Computed values

MACE-MPA-0 (machine-learned potential) predicts that In5P4As (R3m) has a Hill shear modulus of 26.67 GPa, a VRH Young's modulus of 70.44 GPa, a second-order elastic constant C11 of 107.9 GPa, a second-order elastic constant C12 of 47.70 GPa, a second-order elastic constant C13 of 40.63 GPa and a second-order elastic constant C33 of 114.8 GPa.
PET-OMat-S (machine-learned potential) gives Re₈TiZr₃ (#156) a polycrystalline shear wave velocity of 2.073 km/s and an elastic Debye temperature θD of 269.5 K.
LAK gives Ag₃SbSe₃ (#161) a direction-averaged hole mass mh (harmonic mean) of 0.444 mₑ.
GGA-PBE predicts that a (010)-oriented surface of InScN₂ (#65) (t_film = 11.5 Å) has an ionization potential of 3.83 eV.
PBE+D3(BJ) predicts that wurtzite GaAs (#186) (remark: doubtful: it includes the strain energy of another functional's geometry) has a ΔEf of -0.31 eV per atom. In the lab, GaAs (F-43m) shows a formation enthalpy of -71 kJ/mol (298 K).
GGA-PBE predicts that a (100)-oriented surface of GaSb (#119) (t_film = 8.3 Å) has a density of states within about 0.2 eV of the Fermi energy of 0.386 states/eV per atom.
DFT-LDA gives a 2D sheet of Janus SnSSe (#156) (3 ML) (remark: doubtful) an ionization potential of 5.91 eV.
vdW-DF gives a (11-20) film of GaAlP2 (about 8 Å thick ({110} on the underlying cubic axes), with N for the outermost P) an ionization potential of 4.96 eV.
GGA-PBE predicts that a (100)-oriented surface of IrRe₃ (#139) (t_film = 3.9 Å) has an electron work function of 4.84 eV.
GGA-PBEsol predicts that a (100)-oriented surface of InHg₂ (#139) (t_film = 3.7 Å) has an avg. NN distance rNN of 3.131 Å, a slab thickness between the outermost nuclei of 2.291 Å and a shortest nearest-neighbor distance of 3.120 Å.
GGA-PBEsol predicts that a neutral platinum-on-palladium antisite defect (Pt_Pd) in PdPtFe₆ (#123) (relative to the pure elements, supercell of 32 atoms) has a defect formation energy of -0.56 eV.
DFT-LDA gives A15 AlNb₃ a density of states within about 0.4 eV of the Fermi energy of 1.313 states/eV per atom.
GGA-PBEsol gives a neutral hafnium interstitial (Hfᵢ) in HfCaO₂F₂ (#160) (periodic cell with 24 atoms) a displacement d_max of the most displaced host atom of 0.171 Å.
MACE-MPA-0 (machine-learned potential) gives V₂WTiGe₈ (#21) a polycrystalline shear wave velocity of 3.503 km/s and an elastic Debye temperature θD of 466.5 K.
optB88-vdW gives a (001)-oriented surface of orthorhombic Ta₃N₅ (t_film = 15.4 Å) (remark: doubtful: it includes the strain energy of another functional's geometry) a surface energy per unit area of 1.90 J/m^2.
SevenNet-l3i5 (machine-learned potential) gives BiGaSr₃Ba₃O₂ (#115) a Hill shear modulus of 13.72 GPa, a VRH Young's modulus of 35.55 GPa, an ω_max(Γ) of the simulation cell of 235.1 cm^-1, a Poisson's ratio (Hill) of 0.296, an aggregate compressional wave velocity VP of 3.011 km/s and a polycrystalline shear wave velocity of 1.622 km/s.
GGA-PBE predicts that a (100)-oriented surface of tetragonal PdBi₂ (t_film = 6.7 Å) has a surface energy per unit area of 0.54 J/m^2.
GGA-PBEsol gives CdZn3O4 (Cm) (remark: without LO-TO splitting) a highest phonon wavenumber at q = 0 (without LO–TO splitting) of 535 cm^-1.
r²SCAN+rVV10 predicts that NiPS3 (C2/m) has a maximum atom-resolved spin moment of 1.411 Bohr magnetons. In experiments on it, the ordered moment is 1.05 μB (monoclinic layered honeycomb, for Ni, quoted from earlier experiment).
GGA-PBE predicts that a (100)-oriented surface of VMnO₄ (#31) (t_film = 5.7 Å) has an electron affinity of 5.44 eV.
GGA-PBEsol gives CdAu₂Ca (#225) a volume per atom of 20.3 Å^3/atom.
GGA-PBE predicts that the (110) surface of TiTaAl2 (Pmmm) (4.6 Å film) has a density of states within about 0.2 eV of the Fermi energy of 1.244 states/eV per atom.
r²SCAN gives silicon substituting for nitrogen (Si_N) (site 3 of 3) in InSc₅N₆ (#164) (16.7% Si doping) a unit-cell edge length a of 3.230 Å, a lattice parameter c of 17.12 Å, a ⟨dNN⟩ (dopant site, 6-fold coordination) of 2.812 Å and a relative variation of the volume per atom of 10.41 %.
GGA-PBE gives As substituting for Ge in LiBe2PbGe (P4/nmm) (1 in 6) a unit-cell edge length a of 3.958 Å, a lattice parameter c of 10.99 Å, a ⟨dNN⟩ (dopant site, 4-fold coordination) of 2.370 Å and a relative variation of the volume per atom of 0.896 %.
GGA-PBEsol predicts that IrRu₂TiO₈ (#35) has a density of states within about 0.4 eV of the Fermi energy of 0.549 states/eV per atom.
GGA-PBE gives K2AlBZrO6 (R3m) (remark: doubtful: the cell and its end members may not have kept one structure) a mixing energy relative to K₂B₂ZrO₆ and K₂Al₂ZrO₆ in the R3̄m structure of 28.79 meV atom⁻¹.
GGA-PBEsol predicts that InSc₂YN₄ (#25) has a unit-cell edge length a of 3.266 Å, a length of lattice vector b of 4.623 Å, a lattice parameter c of 6.518 Å, a calculated density of 5.900 g/cc, an avg. NN distance rNN of 2.257 Å and an average distance d_avg from In to the 6 nearest atoms of 2.352 Å.
PET-MAD-S 1.6 (machine-learned potential) predicts that CaGa2GeTe (P63mc) has a Hill shear modulus of 28.69 GPa, a VRH Young's modulus of 71.32 GPa, a second-order elastic constant C11 of 92.09 GPa, a second-order elastic constant C12 of 26.25 GPa, a second-order elastic constant C13 of 25.36 GPa and a second-order elastic constant C33 of 79.21 GPa.
GGA-PBE predicts that SnSiO₄ (#65) has a computed max. energy gap near EF of 1.831 eV and a computed HOMO-LUMO gap of 1.831 eV.
GGA-PBE predicts that a (001) film of NiGe (about 9 Å thick, with Si for the outermost Ge) has an electron work function of 4.41 eV.
GGA-PBEsol predicts that T′-La2CuO4 (I4/mmm) has a ΔEf of -2.73 eV per atom.
HSE predicts that a neutral oxygen vacancy (V_O) (next to 2 Zr) in TiZrPb₂O₆ (#8) (periodic cell with 30 atoms) has a computed max. energy gap near EF of 2.183 eV and a computed HOMO-LUMO gap of 1.470 eV.